First-principles data

| Crystal | Symmetry | Functional | Remark | V/N [Å³ per atom] | lab value |
|---|---|---|---|---|---|
| InGa3SbAs3 | Pmm2 | mBEEF | - | 25.8 | - |
| CdBe2S3 | Cc, No. 9 | PET-OMAD-S (machine-learned potential) | - | 17.1 | - |
| AlSbO4 | Pnc2, No. 30 | SevenNet-l3i5 (machine-learned potential) | - | 10.4 | - |
| SnSi3C | Imm2, No. 44 | PET-MAD-S 1.6 (machine-learned potential) | - | 18.3 | - |
| Zr4V3Fe3W2 | R-3m, No. 166 | DFT (r2SCAN) | - | 16.4 | - |
| MnCo4Ni4 | I4/mmm, No. 139 | MEAM (force field) | - | 11.1 | - |
| SrCd2SbBi | Cm, No. 8 | PET-OMat-S (machine-learned potential) | - | 32.6 | - |
| LaY3Po4 | Pm-3m, No. 221 | DFT (PBEsol) | - | 31.8 | - |
| Zn4Se2TeS | Pm, No. 6 | hybrid DFT (HSE06) | - | 23.7 | - |
| La6CN2 | P-1, No. 2 | MACE-MPA-0 (machine-learned potential) | doubtful | 26.6 | - |
| RuIrCuAl | P4mm, No. 99 | r²SCAN+D3(BJ) | - | 12.9 | - |
| Cs2Rb2Na8AsP3 | Fmm2 | SevenNet-0 (machine-learned potential) | doubtful: it relaxed to a cell whose proportions differ from the given one's by over 8% | 32.7 | - |
| Hf2Zr2Pt3Au | I4mm, No. 107 | DFT (r2SCAN) | - | 19.0 | - |
| VHfTaC3 | I4mm, No. 107 | DFT (PBEsol) | - | 10.7 | - |
| tolovkite (IrSbS) | P213 | PET-OMAD-S (machine-learned potential) | - | 18.2 | IrSbS (Pca21): volume = 18.23 Å³/atom (diffraction) |
| FeNi3P2 | C2/c, No. 15 | SevenNet-0 (machine-learned potential) | - | 11.4 | - |